Calculated properties

intermetallic HfPd2In (space group P4/mmm), uniaxial strain ∥ [100]: -0.75%
functional: r2SCAN+SOC
theoretical VBM–CBM gap: 0.00 eV
lab value: unstrained HfPd2In (Heusler, Fm-3m): band gap = 0 eV (a metal, no gap)

hafnium zirconium selenide Hf4ZrSe10, 2D form, isotropic in-plane strain of +0.75%
functional: optPBE-vdW
ionization energy: 5.88 eV

strontium copper selenide SrCuSe2 (space group Cmcm), -2.4% (001) biaxial strain
functional: SevenNet-l3i5 (machine-learned potential)
atomic volume: 25.9 Å3/atom

titanium chromium phosphide TiCrP (space group P-62m), +1.6% (0001) biaxial strain
functional: PBEsol
average DOS within approximately ±0.2 eV of the Fermi level: 0.520 states/eV per atom
strain energy per atom: 8.198 meV/atom
average in-plane stress (tensile positive): 6.630 GPa

1T-niobium diselenide, uniaxial strain ∥ [11-20]: +1.2%
functional: N12-SX
theoretical VBM–CBM gap: 0.00 eV
lab value: unstrained NbSe2 (2H, P63/mmc): band gap = 0 eV (a metal, no gap)

SiBi4Te7 (space group P-3m1), -0.75% biaxial strain in the (0001) plane
functional: LDA
theoretical VBM–CBM gap: 0.51 eV

CdIn2O4 (space group R3m), on the lattice of CdGa2O4
functional: EV93
theoretical minimum vertical band gap: 1.406 eV

Co2RuPd (space group P21/m)
functional: r2SCAN
net spin moment: 1.20 μ_B/atom

intermetallic PdIn5 (space group P4/mmm), uniaxial strain ∥ [110]: -0.75%
functional: r2SCAN+rVV10
average DOS within approximately ±0.2 eV of the Fermi level: 0.351 states/eV per atom
strain energy per atom: 0.221 meV/atom
uniaxial stress (tension positive): -0.399 GPa

lead yttrium niobium oxide Pb2YNbO6 (space group C2/m)
functional: HSE06
lattice parameter along the a axis: 9.993 Å
b-axis length: 5.844 Å
lattice parameter c: 5.962 Å
ρ: 8.043 g/cm^3
average distance from each atom to its closest neighbor: 2.121 Å
lattice angle β of the conventional cell: 124.8 °

lithium lanthanum arsenide Li3LaAs2 (space group P-3m1)
functional: PBEsol
median of the optical transition energies: 2.721 eV

Mg3MnO4 (space group Pmmm), +1.6% biaxial strain in the (010) plane, other dimensions held
functional: rigid-ion Morse (force field)
strain energy per atom: 5.500 meV/atom
average in-plane stress (tensile positive): 5.318 GPa

KNaLiAg3P2 (space group R3m)
functional: PET-MAD-S 1.6+D3(BJ) (machine-learned potential)
atomic volume: 21.6 Å3/atom

intermetallic Y3NiIn5 (space group P-62m)
functional: HSE06
incompressibility: 74 GPa

GeSb4Se7 (space group P-3m1)
functional: r2SCAN+rVV10
lattice parameter along the a axis: 4.019 Å
lattice parameter c: 22.54 Å
ρ: 5.860 g/cm^3
average distance from each atom to its closest neighbor: 2.812 Å
shortest Se nearest-neighbour distance: 2.788 Å
largest Se–ligand distance in the first coordination shell: 2.998 Å

titanium ruthenium silicide Ti2RuSi2 (space group P4/mbm), uniaxial strain ∥ [100]: -0.8%
functional: PET-OMAD-S (machine-learned potential)
strain energy per atom: 0.420 meV/atom
uniaxial stress (tension positive): -1.226 GPa

zirconium ruthenium silicide ZrRuSi (space group Imm2)
functional: MACE-MPA-0 (machine-learned potential)
atomic volume: 16.5 Å3/atom
lab value: ZrRuSi (P-62m): volume = 15.78 Å³/atom (diffraction)

Cd3MgS2Te2 (space group Pmm2), under biaxial strain of +1.6% in the (100) plane, other dimensions fixed
functional: PBEsol
effective mass of electrons: 0.10 m_e

intermetallic ZrPd6Ga (space group Amm2), +1.5% (001) biaxial strain
functional: HISS
theoretical VBM–CBM gap: 0.00 eV

Fe3Cu2 (space group P-3m1)
functional: MACE-MPA-0 (machine-learned potential)
atomic volume: 13.5 Å3/atom

MgNb3Ir2NiIn2 (space group Amm2), in the unit cell of MgZr3Ir2NiIn2
functional: PBEsol
average DOS within approximately ±0.2 eV of the Fermi level: 0.734 states/eV per atom

silver palladium oxide Ag2PdO2 (space group Immm), under biaxial strain of +2% in the (010) plane, other dimensions fixed
functional: r2SCAN
remark: without LO-TO splitting
highest-frequency Γ mode without LO–TO splitting: 470 cm⁻¹

AlAuB4 (space group P6/mmm)
functional: MS2
average DOS within approximately ±0.2 eV of the Fermi level: 0.128 states/eV per atom

intermetallic TiAl2 (space group Cmmm)
functional: PBEsol
E_f: -0.44 eV atom⁻¹